First-principles data

formula & space group & system & functional & remark & result & lab value \\
\hline
monoclinic GeSiO4 & P2/c & - & r²SCAN & - & effective mass of electrons 0.32 m_0 & - \\
double perovskite LiSr2ReO6 & Fm-3m & +2% uniaxial strain along [111] & PBE0 & - & computed electronic band gap 3.81 eV & - \\
trigonal Zn2SeTe & P3m1 & (11-20) plane strained biaxially by -1% & PBE+D3 & - & computed minimum direct band gap 0.550 eV & unstrained ZnSe0.5Te0.5 (alloy, F-43m): band gap 2.12 eV \\
wurtzite InP & P63mc & - & PBE & - & heat of formation -0.24 eV/atom & InP (F-43m): formation enthalpy -88.7 kJ/mol (298 K) \\
tetragonal Mg2CdZnO4 & P4/mmm & - & LDA & - & volume 10.3 Å³ per atom & - \\
rhombohedral Hg4P & R-3m & - & PBEsol & - & density of electronic states g(E) within roughly 0.2 eV on either side of the Fermi level 0.454 states/eV per atom & - \\
trigonal Ru6Ir & P-3m1 & 1.5 GPa & PBEsol & - & ΔV/V -0.412 % & - \\
Sn2GeSiO6 & R3 & - & PBE & - & effective mass of electrons 0.88 m_0 & - \\
hexagonal SbNbAs2Cl2 & P-6m2 & - & LDA & doubtful: it includes the strain energy of another functional's geometry & heat of formation -0.30 eV/atom & - \\
monoclinic Cd6S3Se2Te & Cm & under uniaxial strain of -0.5% in the [001] direction & PBEsol & - & volume 27.3 Å³ per atom & - \\
hexagonal K5AgS3 & P-62m & - & LDA & - & effective mass of electrons 0.30 m_0 & - \\
cubic aluminium phosphide & - & (110) plane strained biaxially by -1.2% & GW (G₀W₀@PBE) & - & computed electronic band gap 2.19 eV & unstrained AlP (F-43m): band gap 2.45 eV (300 K, indirect absorption edge) \\
Sr2ZrSnO6 & Pmm2 & - & rSCAN & doubtful & hole conductivity effective mass (directional harmonic mean) 1.351 m_0 & - \\
Tl2AlGaSe2Te2 & - & two-dimensional (2D) nanosheet & SCAN & - & computed electronic band gap 1.03 eV & - \\
monoclinic Nb2AsP & Pc & - & PBEsol & - & volume 16.3 Å³ per atom & - \\
tetragonal manganese monoxide & I-4m2 & (001)-plane biaxial strain: +1.5%, cell clamped out of plane & LDA & - & net spin moment 0.00 μB per atom & - \\
monoclinic CdZn3S3Se & Cm & (001) plane strained biaxially by +0.8% & PBE & - & effective mass of electrons 0.14 m_0 & - \\
trigonal TiCrAlC & P3m1 & under uniaxial strain of +3% in the [0001] direction & SevenNet-0 (machine-learned potential) & - & strain energy 5.986 meV/atom; axial stress under uniaxial loading (tensile positive) 5.085 GPa & - \\
tetragonal PTO & - & under uniaxial strain of -1.5% in the [110] direction & MACE-MPA-0 (machine-learned potential) & - & volume 14.3 Å³ per atom & unstrained PbTiO3 (P4mm): volume 12.66 Å³/atom (90 K, diffraction) \\
trigonal InGaP2 & P3m1 & - & PBE0@PBE & - & computed electronic band gap 2.08 eV & InGaP2 (phase not stated): band gap 1.8 eV \\
quartz-type gallium orthoarsenate & - & (10-10) plane strained biaxially by -0.8% & HSE06@PBE & - & computed minimum direct band gap 5.193 eV & - \\
orthorhombic tantala & Cmmm & (001) plane strained biaxially by +1.5% & PBE & - & longest O–neighbour distance in the first coordination sphere 2.264 Å; out-of-plane strain normal to (001) -0.162 % & - \\
orthorhombic TiNbSi4 & Amm2 & under uniaxial strain of +1.5% in the [001] direction & PBEsol & - & longest Ti–neighbour distance in the first coordination sphere 2.798 Å; mean transverse strain ε_trans -0.296 % & - \\
orthorhombic BaSrHfPbO6 & Pmm2 & - & r²SCAN & doubtful & effective mass of electrons 0.30 m_0 & - \\